DFT results

DFT (r2SCAN) predicts that MgHgTe2 [I-42d] (at 2 GPa) has a lattice constant a of 6.397 Å, a cell length c of 12.91 Å, a theoretical density of 6.035 g/cm^3, a mean nearest-neighbour distance of 2.764 Å, a shortest Hg nearest-neighbour distance of 2.809 Å and a distance from mercury to the furthest atom in its first coordination sphere of 2.809 Å.
DFT (r2SCAN) predicts that V2MoO8 [Cmm2] (+2% uniaxial strain along [001], other dimensions held) has an energy relative to the unstrained structure of 0.688 meV per atom and a stress along the uniaxial loading direction (positive for tension) of 0.786 GPa.
PBEsol+SOC predicts that iron monoaluminide [Cmcm] has a net magnetization of 0.83 μB/atom.
LC-ωPBE predicts that CsRbHCl [R3m] (+0.8% biaxial strain in the (0001) plane) (remark: without LO-TO splitting) has a top zone-centre optical mode of 550 cm⁻¹.
In the lab, Mg3NSb (Pm-3m) shows a smallest direct gap of 1.3 eV (film, 295 K, optical absorption onset). r2SCAN+SOC gives cubic antiperovskite Mg3NSb a theoretical minimum direct energy gap of 1.212 eV.
hybrid DFT (HSE06) gives Hf2NbVN2 [Pm] (remark: doubtful: it includes the strain energy of another functional's geometry) a formation energy of -1.10 eV/atom.
DFT (PBEsol) gives Cu6SnWSe4S4 [Imm2] a mean atomic volume of 20.5 Å3/atom.
DFT (r2SCAN) predicts that CaLaIr [P3m1] (on the lattice of SrLaIr) has a room-temperature resistivity of 54.8 μΩ·cm.
DFT (PBEsol) gives GaBP2 [P3m1] a lowest Γ-point phonon frequency excluding acoustic modes (imaginary reported as negative) of 67.44 cm⁻¹.
hybrid DFT (HSE06) gives ScNb2Zn [P4/mmm] a lowest Γ-point phonon frequency excluding acoustic modes (imaginary reported as negative) of 134.7 cm⁻¹.
TM predicts that Cd4ZnS3Se2 [R3m] has a mean atomic volume of 25.2 Å3/atom.
DFT (PBEsol) gives LiYNiSi [F-43m] (on the lattice of LiYPdSi) a net magnetization of 0.00 μB/atom.
r2SCAN+rVV10 gives Mg2Pb3S5 [R-3m] (+2% uniaxial strain along [1-100], other dimensions held) an energy relative to the unstrained structure of 2.742 meV per atom and a stress along the uniaxial loading direction (positive for tension) of 1.895 GPa.
hybrid DFT (HSE06) predicts that Ti2AlN [P63/mmc] (+2.25% shear strain between [0001] and [11-20]) has an electronic DOS in a window of about ±0.2 eV centered on the Fermi energy of 0.358 states/eV per atom, an energy relative to the unstrained structure of 2.816 meV per atom and a shear stress of 3.130 GPa.
hybrid DFT (HSE06) predicts that K2SnSe3 [P-1] (-1.5% biaxial strain in the (001) plane) has a theoretical minimum direct energy gap of 2.644 eV.
rVV10 predicts that WSnS2Se2 [P-3m1] has a theoretical density of 6.444 g/cm^3, a mean nearest-neighbour distance of 2.601 Å, a lattice constant a of 3.597 Å, a cell length c of 12.06 Å and an avg. NN distance at the W site (6 neighbors) of 2.614 Å.
LAK predicts that CaMg2Ga2 [I4/mmm] has an electronic DOS in a window of about ±0.2 eV centered on the Fermi energy of 0.448 states/eV per atom.
DFT (r2SCAN) predicts that BeMg3S4 [P-43m] has an electron effective mass m* of 0.42 m_0.
In the lab, unstrained TiSi2 (Fddd) shows a volume of 14.14 Å³/atom (diffraction). DFT (PBEsol) predicts that C49-titanium disilicide (+1% biaxial strain in the (100) plane) has a mean atomic volume of 14.1 Å3/atom.
DFT (LDA) gives CoNiCuGa2 [P3m1] a mean atomic volume of 12.6 Å3/atom.
DFT (r2SCAN) gives Sc3Ga4Si2 [P-62m] a formation energy of -0.56 eV/atom.
HSE12 predicts that TiPdZn2 [F-43m] has an electronic DOS in a window of about ±0.2 eV centered on the Fermi energy of 0.316 states/eV per atom and a ⟨v_F⟩ of 4.645 10⁵ m/s.
HSEsol predicts that Ti4Fe [I4/m] (+1.6% biaxial strain in the (001) plane) has a lowest Γ-point phonon frequency excluding acoustic modes (imaginary reported as negative) of 40.88 cm⁻¹.
In experiments on unstrained BeSe (zincblende, F-43m), the smallest direct gap is 5.5 eV (direct gap at zone centre). hybrid DFT (HSE06) predicts that wurtzite beryllium selenide (+3% biaxial strain in the (11-20) plane, other dimensions held) has a theoretical minimum direct energy gap of 4.670 eV.
hybrid DFT (HSE06) predicts that GaAl2P2Sb [I-4m2] (at 4 GPa) has a theoretical band gap E_g of 1.52 eV.
BEEF-vdW predicts that CaCdBi [I4/mmm] has a mean atomic volume of 30.1 Å3/atom.
TASK gives La3CuGe3 [Imm2] (-3% biaxial strain in the (001) plane, other dimensions held) an electronic DOS in a window of about ±0.2 eV centered on the Fermi energy of 0.663 states/eV per atom.
Measurements on unstrained Pd2B (Pnnm) find a volume of 12.47 Å³/atom (diffraction). HSEsol predicts that Pd2B [Pnnm] (-1% uniaxial strain along [001]) has a mean atomic volume of 12.2 Å3/atom.
DFT (r2SCAN) gives W2Mo4RuRh [Pmmm] a theoretical band gap E_g of 0.00 eV.
DFT (r2SCAN) predicts that Cu3Al2NiO6 [C2/m] has a theoretical density of 5.471 g/cm^3, a mean nearest-neighbour distance of 1.850 Å, a lattice constant a of 4.984 Å, a b-axis lattice constant of 8.648 Å, a cell length c of 5.869 Å and a lattice angle β of the conventional cell of 106.6 degrees.
DFT (r2SCAN) gives Ag2ScBO4 [I-4] (remark: doubtful) a harmonic average of the effective mass of holes over crystal directions of 1.925 m_0.
PET-MAD-S 1.6 (machine-learned potential) predicts that hexagonal zirconium(II) oxide (+1.6% uniaxial strain along [1-100], other dimensions held) has a lowest Γ-point phonon frequency excluding acoustic modes (imaginary reported as negative) of 195.9 cm⁻¹.